DFT-r2SCAN predicts that the Hf-Ir compound HfIr3 in Pm-3m has an average nearest-neighbour interatomic distance of 2.787 Å, a cell parameter a of 3.942 Å and an average of the 12 shortest interatomic distances from the Hf site of 2.787 Å. As measured, HfIr3 (Pm-3m) has a = 3.926 Å (diffraction). DFT (LDA) gives TiSi2O6 in C2 a theoretical band gap E_g of 4.3 eV. r²SCAN+D3(BJ) gives C8H6F3NO in P-1 (remark: without LO-TO splitting) an ω_max(Γ) of 3477 cm-1. DFT-r2SCAN predicts that Ca3MgGe6 (calcium magnesium germanide) in Pm has a density of states within about 0.2 eV of the Fermi energy of 0.155 states/eV per atom. PET-OMat-S (machine-learned potential) predicts that the La-Pt-Pd-Al compound LaPtPdAl2 in P4/nmm (remark: without LO-TO splitting) has an ω_max(Γ) of 310 cm-1. DFT-HSE06 gives Mg2SiS4 in P-3m1 a strong-absorption onset (α = 10 μm⁻¹) of 5.167 eV, an optical reflectance for 589 nm light of 14.63 %, a refractive index at a wavelength of 589 nm of 2.239, a k (589 nm) of 0.000, a refractive index at a wavelength of 193 nm of 3.035 and a k (193 nm) of 0.976. DFT-PBEsol predicts that SnGe3S4 in Pmmm has a formation energy per atom of -0.3 eV/atom. PET-OMat-S (machine-learned potential) predicts that the Co-Pt-Pd-Ni compound Co5PtPdNi3 in Amm2 has a lowest zone-centre optic mode frequency (negative when imaginary) of 100.2 cm-1. HSEsol predicts that Ag3AsO4 in C2/c has a theoretical band gap E_g of 1.2 eV. As measured, Ag3AsO4 (P-43n) has a band gap of 1.6 eV (powder). r²SCAN+rVV10 predicts that SnSbSe in Pnna has a formation energy per atom of -0.2 eV/atom. SevenNet-0 (machine-learned potential) predicts that Li4Sn2S5O in Cm has a lowest zone-centre optic mode frequency (negative when imaginary) of 56.18 cm-1. DFT-r2SCAN predicts that Ti2PBi in P63/mmc (at the lattice parameters of Ti2PSb) has an average nearest-neighbour interatomic distance of 2.532 Å and an average of the 6 shortest interatomic distances from the Bi site of 2.854 Å. DFT-PBEsol gives Ti2TaAlIr4Co8 in Fmm2 a net magnetic moment μ of 0.2 Bohr magnetons per atom. DFT-PBEsol predicts that Sr3Cd2SnGe in Imm2 (remark: doubtful: it relaxed to a cell whose proportions differ from the given one's by over 8%) has a V/N of 31 Å^3/atom. PBEsol+DMFT predicts that FeCo3Au3 in R3m has a max. long-lived d moment (PM state) of 2.432 μ_B and a largest unscreened (instantaneous) d-shell local moment of 2.695 μ_B. DFT-r2SCAN gives TaV3Co4Si4 in Pm a V/N of 12 Å^3/atom. SevenNet-l3i5 (machine-learned potential) predicts that Hg2Zn3Se2STe2 in P1 (ordered Cm structure with 54% unlike-atom pairs) has a V/N of 28 Å^3/atom. DFT-HSE06 gives the V-Ir compound VIr in P4/mmm (at the lattice parameters of VCu) a density of states within about 0.2 eV of the Fermi energy of 0.905 states/eV per atom, a mean carrier speed at the Fermi energy of 5.937 10⁵ m/s, a Voigt–Reuss–Hill shear modulus of 90.59 GPa, an aggregate Young's modulus Y (VRH) of 254.5 GPa, a C11 of 1039 GPa and a C12 of 243.7 GPa. SG4 predicts that PdPt2Sb2 (palladium platinum antimonide) in R-3m (+1% uniaxial strain parallel to [11-20]) has a density of states within about 0.2 eV of the Fermi energy of 0.365 states/eV per atom, a total energy per atom referenced to zero strain of 0.299 meV per atom and a uniaxial stress σ (positive in tension) of 0.495 GPa. GW (G₀W₀@r²SCAN) gives C10H6I6N2O2 in P-1 a theoretical minimum direct band gap of 2.848 eV. DFT-PBEsol gives magnesium orthosilicate (Mg2SiO4) in C2/m a m_e* of 0.36 m0. MS-PBEl gives CaAuAs in P-6m2 (+2.4% uniaxial strain along [1-100]) a density of states within about 0.2 eV of the Fermi energy of 0.252 states/eV per atom, a mean carrier speed at the Fermi energy of 4.607 10⁵ m/s, a total energy per atom referenced to zero strain of 3.831 meV per atom and a uniaxial stress σ (positive in tension) of 2.146 GPa. TPSS predicts that the La-Cu-Ga compound LaCuGa3 in I4mm has a theoretical band gap E_g of 0.0 eV. In experiments on it, the band gap is 0 eV (a metal, no gap). DFT-r2SCAN predicts that RbMgNaTe2 (rubidium magnesium sodium telluride) in I-4m2 has a formation energy per atom of -1.1 eV/atom.